{"compound": "B2 YbCd", "system": "Sn_{Cd} defect, substitution level 1/16", "method": "r²SCAN", "energy of substitution [eV]": -0.90}
{"compound": "Cu3SbTeSe3", "space_group": "Cm", "method": "PBEsol", "DOS within ~0.4 eV of E_F [states/eV per atom]": 0.408, "energy relative to the composition-weighted average of Cu3SbSe4 and Cu3SbTe4 in their I-42m forms [meV atom⁻¹]": 7.616}
{"compound": "Sr4BiBr5", "space_group": "C2/m", "method": "PBEsol", "CBM effective mass [m0]": 0.30}
{"compound": "InSbO3", "space_group": "R3m", "system": "(11-20) surface, 11.9 Å film", "method": "HSE12s", "remark": "doubtful: the cells may differ in a second way, such as a distortion that only some of them made, so their differences needn't come from the stated change", "calculated electronic band gap [eV]": 4.21}
{"compound": "Ti2Ge", "space_group": "P63/mmc", "system": "(11-20) facet, 13.4 Å thick film", "method": "r2SCAN-L", "WF [eV]": 4.19}
{"compound": "FePt2Ni", "system": "(100)-oriented slab, around 9 angstroms thick, outermost iron swapped out for ruthenium", "method": "HSE06", "remark": "doubtful", "WF [eV]": 4.90}
{"compound": "MnFe2Ni2", "space_group": "P4/mmm", "method": "MEAM (force field)", "remark": "doubtful: it relaxed to a cell whose proportions differ from the given one's by over 8%", "lowest zone-centre optic mode frequency (negative when imaginary) [cm-1]": 48.76}
{"compound": "ZrTa2Ir2Ga2", "space_group": "R-3m", "system": "(10-11) facet, 3.7 Å thick film", "method": "HSE06", "WF [eV]": 4.61}
{"compound": "In3NP2", "space_group": "Cm", "system": "neutral N vacancy (site 1 of 2), 36-atom cell", "method": "r²SCAN", "average nearest-neighbor outward relaxation at the defect site [Å]": 0.013, "largest atomic shift in the host crystal [Å]": 0.407}
{"compound": "CdAs2", "space_group": "I4122", "system": "Pd_{Cd} defect, substitution level 1/16", "method": "vdW-DF3-opt2", "energy of substitution [eV]": 0.80}
{"compound": "ZnAs2", "space_group": "P21/c", "system": "(001) facet, 11.7 Å thick film", "method": "HSE06", "average nearest-neighbor distance ⟨d_NN⟩ [Å]": 2.400, "separation of the film's two opposite outermost atomic planes [Å]": 10.90, "minimum nearest-neighbour distance [Å]": 2.272}
{"compound": "zinc-blende MgSe", "space_group": "F-43m", "system": "Cr_{Mg} defect, doped with 12.5% chromium", "method": "SCAN+rVV10", "net magnetic moment of the simulation cell (spin only) [Bohr magnetons]": 4, "maximum site-projected spin moment [Bohr magnetons]": 3.780}
{"compound": "stannite Cu2HgSiTe4", "system": "Pd_{Cu} defect, substitution level 1/8", "method": "GAM", "energy of substitution [eV]": 0.08}
{"compound": "Mo2BC", "space_group": "Cmcm", "system": "(100) surface, 7.7 Å film", "method": "r2SCAN+SOC", "DOS within ~0.2 eV of E_F [states/eV per atom]": 0.504}
{"compound": "BeAg2GeSe4", "space_group": "I-4", "system": "P_{Se} defect, substitution level 1/16", "method": "PBEsol+D3(BJ)", "calculated largest energy gap near the Fermi level [eV]": 0.630, "calculated E_LUMO − E_HOMO [eV]": 0.000}
{"compound": "Zn7SSe6", "space_group": "Imm2", "system": "S_{Se}^{×} defect (site 2 of 3), 28-atom simulation cell", "method": "r²SCAN", "average nearest-neighbor outward relaxation at the defect site [Å]": -0.087, "largest atomic shift in the host crystal [Å]": 0.096}
{"compound": "TiCoPt2Al2", "space_group": "Pm", "method": "HSE06", "DOS within ~0.4 eV of E_F [states/eV per atom]": 0.478}
{"compound": "Ga7PAs4Sb2", "space_group": "C2", "method": "HSE06", "calculated largest energy gap near the Fermi level [eV]": 0.911, "calculated E_LUMO − E_HOMO [eV]": 0.911}
{"compound": "FeCr2S4", "space_group": "C2/m", "system": "(001) facet, 5.1 Å thick film", "method": "r²SCAN", "DOS within ~0.2 eV of E_F [states/eV per atom]": 0.477}
{"compound": "D022 NbAl3", "system": "Sn_{Al} defect (site 1 of 2), substitution level 1/27", "method": "r²SCAN", "energy of substitution [eV]": 1.48}
{"compound": "marcasite FeS2", "system": "(100) facet, 6.6 Å thick film", "method": "PBEsol", "calculated electronic band gap [eV]": 0.00}
{"compound": "Mg2Ge", "space_group": "P31m", "system": "Li_{Mg} defect (4-fold site), substitution level 1/18", "method": "r2SCAN+rVV10", "remark": "doubtful: it includes the strain energy of another functional's geometry", "energy of substitution [eV]": -0.24}
{"compound": "Zn3Se2Te", "space_group": "P31m", "method": "PBEsol", "volume [A^3/atom]": 24.2}
{"compound": "Zr7TiCo4", "space_group": "Imma", "system": "far pair", "method": "r²SCAN", "minimum distance between the two titanium atoms [Å]": 4.567}
{"compound": "AuInBi", "space_group": "P3m1", "method": "optB88-vdW", "DOS within ~0.4 eV of E_F [states/eV per atom]": 0.408}
{"compound": "Ti2VO6", "space_group": "Pnnm", "system": "(001) facet, 12.4 Å thick film", "method": "r²SCAN", "magnetic moment per atom [μB per atom]": 0.11}
{"compound": "Au3Ag3Al2", "space_group": "P-62m", "system": "Cu_{Au} defect, substitution level 1/9", "method": "LDA", "remark": "doubtful: it includes the strain energy of another functional's geometry", "energy of substitution [eV]": 0.49}
{"compound": "WMoGe4", "space_group": "P4/mmm", "system": "(110) surface, 11.7 Å film", "method": "r²SCAN", "surface energy σ [J/m²]": 1.85}
{"compound": "EuPtGe3", "space_group": "I4mm", "system": "(100) facet, 4.4 Å thick film", "method": "HSE06", "DOS within ~0.2 eV of E_F [states/eV per atom]": 0.506, "spin polarisation near the Fermi level [%]": -20.99, "maximum site-projected spin moment [Bohr magnetons]": 6.979}
{"compound": "Cs2GeP2", "space_group": "Ibam", "system": "v_{P}^{×} defect, 30-atom simulation cell", "method": "r2SCAN+D3(BJ)-ATM", "net magnetic moment of the simulation cell (spin only) [Bohr magnetons]": 1, "maximum site-projected spin moment [Bohr magnetons]": 0.163}
{"compound": "Heusler CeCu2In", "experiment": "ordered moment 0.4 μB (single crystal, for Ce, neutron scattering)", "method": "PBEsol", "remark": "doubtful", "spin polarisation near the Fermi level [%]": 12.09, "maximum site-projected spin moment [Bohr magnetons]": 0.120}
{"compound": "Ni5Cu4", "space_group": "I4/mmm", "system": "(001) facet, 5.2 Å thick film", "method": "r²SCAN", "WF [eV]": 4.76}